Calculated properties

* CuPt-ordered In<sub>0.5</sub>Ga<sub>0.5</sub>Sb in R3m, -2.4% biaxial strain parallel to (0001): DFT (PBE) computed VBM–CBM gap 0.00 eV [experiment: unstrained In0.5Ga0.5Sb (alloy, F-43m): band gap = 0.34 eV]
* AlSc<sub>2</sub>N<sub>3</sub> in P-3m1: hybrid DFT (HSE06) computed E<sub>g</sub>^dir 3.061 eV
* CoSi in F-43m: DFT (PBEsol) cell volume per atom 15.9 A^3/atom
* cubic ZnSe, (001) biaxial strain, ε<sub>∥</sub> = +1%, ε<sub>⊥</sub> = 0: DFT (PBEsol) (remark: without LO-TO splitting) highest-frequency Γ mode without LO–TO splitting 202 cm^-1 [experiment: unstrained ZnSe (zinc blende, F-43m): highest zone-centre phonon = 205 cm⁻¹ (powder, 300 K, Raman scattering)]
* AlBO<sub>3</sub> in R-3c, in the unit cell of GaBO<sub>3</sub>: DFT (PBEsol) lowest q = 0 optical phonon frequency ν<sub>opt</sub> (minus sign if imaginary) 276.1 cm^-1, mean clamped-ion dielectric constant 3.279, n<sub>∞</sub> (orientational average) 1.811, n<sub>e</sub> − n<sub>o</sub> -0.091
* PbCsFBr<sub>2</sub> in P4/mmm: DFT (LDA) mass per unit volume 5.359 g/cc, mean nearest-neighbour (NN) spacing 2.854 Å, length of lattice vector a 5.897 Å, lattice parameter c 4.625 Å, average distance from the F site to its 2 nearest neighbors 2.312 Å
* TaMoSe3Te in P3m1: PBE+D3(BJ) mass per unit volume 8.233 g/cc, mean nearest-neighbour (NN) spacing 2.595 Å, length of lattice vector a 3.404 Å, lattice parameter c 25.79 Å, average distance from the Ta site to its 6 nearest neighbors 2.633 Å
* TlCl in Fm-3m: DFT (LDA) Poisson's ratio (Hill) 0.364, longitudinal wave velocity of the polycrystalline aggregate 2.480 km s⁻¹, transverse elastic wave velocity in the polycrystal 1.148 km s⁻¹, θ<sub>D</sub>^el 123.6 K [experiment: TlCl (CsCl type, Pm-3m): Poisson's ratio = 0.324 (298 K, Hill average from single-crystal constants, ultrasonic pulse), transverse speed of sound = 1.159 km/s (298 K, Hill average from single-crystal constants, ultrasonic pulse); TlCl (Pm-3m): longitudinal speed of sound = 2.26 km/s (298 K); TlCl (cubic, Pm-3m): Debye temperature = 126 K (single crystal)]
* TaTi<sub>2</sub>HfO<sub>8</sub> in Cmmm: DFT (PBEsol) magnetization M 0.08 μB/atom
* SnGe3 in R3m, -1.5% uniaxial strain along [11-20], other dimensions held: DFT (r2SCAN) electronic density of states near the Fermi level (within about 0.2 eV) 0.032 states/eV per atom, strain energy E<sub>s</sub> 2.486 meV/atom, uniaxial stress (tension positive) -1.846 GPa
* γ-Si3N4 in Fd-3m: vdW-DF-cx cell volume per atom 8.4 A^3/atom [experiment: Si3N4 (P63/m): volume = 10.39 Å³/atom (200 K, diffraction)]
* VInSr<sub>2</sub>O<sub>6</sub> in Fm-3m, [110], [001] shear strain component = +2.25%: PBE0 computed VBM–CBM gap 3.82 eV
* MnMgSe<sub>2</sub> in P-4m2: r²SCANh computed VBM–CBM gap 3.54 eV
* PtAl2 in P4/mmm: DFT (PBEsol) incompressibility 134 GPa
* HfMo in P-6m2: LAK electronic density of states near the Fermi level (within about 0.2 eV) 0.568 states/eV per atom
* t-HfO<sub>2</sub>: GW (G₀W₀@PBE) computed VBM–CBM gap 6.15 eV [experiment: HfO2 (phase not stated): band gap = 6.0 eV]
* NaCl-type LaP: DFT (r2SCAN) (remark: doubtful: the k-mesh, or the interpolation on it, may be too coarse) electronic density of states near the Fermi level (within about 0.2 eV) 0.064 states/eV per atom
* ordered WS<sub>0.5</sub>Se<sub>1.5</sub> in C2/m: SCAN (remark: doubtful) average electron effective mass 0.50 m_e
* ordered Ta<sub>0.5</sub>Nb<sub>0.5</sub>N in Pm, (001) biaxial strain, ε<sub>∥</sub> = +2%, ε<sub>⊥</sub> = 0: DFT (PBE) electronic density of states near the Fermi level (within about 0.4 eV) 0.085 states/eV per atom, strain energy E<sub>s</sub> 21.02 meV/atom, average in-plane stress (σ<sub>xx</sub> + σ<sub>yy</sub>)/2 (tensile > 0) 15.02 GPa
* WZrSe<sub>2</sub>S<sub>2</sub> in P3m1: DFT (LDA) (remark: doubtful) electronic density of states near the Fermi level (within about 0.2 eV) 0.177 states/eV per atom
* Ga<sub>3</sub>Co in P4<sub>2</sub>/mnm, -0.5% strain applied along the [001] axis: DFT (PBEsol) cell volume per atom 15.1 A^3/atom [experiment: unstrained Ga3Co (P42/mnm): volume = 15.60 Å³/atom (diffraction)]
* chalcopyrite InLiSe<sub>2</sub>: DFT (PBEsol) (remark: doubtful) lattice parameter c 11.66 Å [experiment: a = 5.807, c = 11.81 Å (powder)]
* ordered Hf<sub>0.5</sub>Zr<sub>0.5</sub>O<sub>2</sub> in R-3m: DFT (PBEsol) formation energy from the elements -3.52 eV atom⁻¹
* HgGeSe2 in Pmn21, +1.2% biaxial strain in the (001) plane: SCAN (remark: doubtful: it relaxed to a cell whose proportions differ from the given one's by over 8%) cell volume per atom 25.6 A^3/atom
* MoW<sub>5</sub>N<sub>6</sub> in P3m1, [0001], [1-100] shear strain component = +3.38%: DFT (PBEsol) mean nearest-neighbour (NN) spacing 1.986 Å, minimum first-shell distance around N 1.974 Å, maximum first-shell bond length around nitrogen 2.083 Å
* In<sub>3</sub>ScO<sub>6</sub> in P-3m1: DFT (PBE) (remark: without LO-TO splitting) highest-frequency Γ mode without LO–TO splitting 593 cm^-1
* CoZnTe2 in R3m: DFT (LDA) cell volume per atom 23.7 A^3/atom
* WS<sub>3</sub> in Pm-3m, +2.4% biaxial strain parallel to (111): GFN1-xTB (tight binding) (remark: without LO-TO splitting) highest-frequency Γ mode without LO–TO splitting 407 cm^-1
* Si<sub>4</sub>GeC<sub>3</sub> in P-43m: DFT (LDA) formation energy from the elements 0.19 eV atom⁻¹
* GaInO<sub>3</sub> in R3c: DFT (PBE) formation energy from the elements -1.65 eV atom⁻¹
* ordered WS<sub>1.25</sub>Se<sub>0.75</sub> in P3m1, -2% biaxial strain parallel to (0001): PBE+D3(BJ) directionally averaged hole effective mass (harmonic mean) 1.048 m_e, strain energy E<sub>s</sub> 13.49 meV/atom, average in-plane stress (σ<sub>xx</sub> + σ<sub>yy</sub>)/2 (tensile > 0) -5.959 GPa
* Co3O4 in Fd-3m: DFT (PBE) cell volume per atom 9.5 A^3/atom [experiment: volume = 9.43 Å³/atom (296 K, diffraction)]